DFT results

We ran r2SCAN meta-GGA on ordered Ba₀.₇₅Sr₀.₂₅I₂ (space group #139) and found that its bulk modulus is 22 GPa.
When Mg₂Cu (space group #70) is calculated with derived from VASP (r²SCAN) and from the RPA on formation and cohesion (on r²SCAN's orbitals), the disagreement between the RPA's formation energy and the functional's is 0.00 eV per atom.
We ran the RPA on formation and cohesion (on r²SCAN's orbitals) on Ca₅Al₂ (space group #166) and found that its formation energy by the RPA is -0.15 eV per atom and its cohesive energy by the RPA is 2.18 eV per atom.
We ran HSE06 hybrid DFT on MgHfO3 (space group R3c) and found that its calculated least direct gap is 6.94 eV.
When Fe₆Ga₂B(21-30) (space group #189) is calculated with r2SCAN meta-GGA, the surface energy is 2.03 J/m².
When ZnGa₂SiAs₄ (space group #121) is calculated with AFQMC on cohesion (against r²SCAN), the correction by AFQMC to the cohesive energy is 0.05 eV per atom.
When FeCo₇(100) (space group #229) is calculated with r2SCAN meta-GGA, the surface energy is 2.72 J/m².
We ran r2SCAN meta-GGA on Fe₂AlB₂ (space group #65) and found that its bulk modulus is 231 GPa. Measurements on Fe2AlB2 (Cmmm) find a bulk modulus of 162.4 GPa (298 K, mechanical resonance).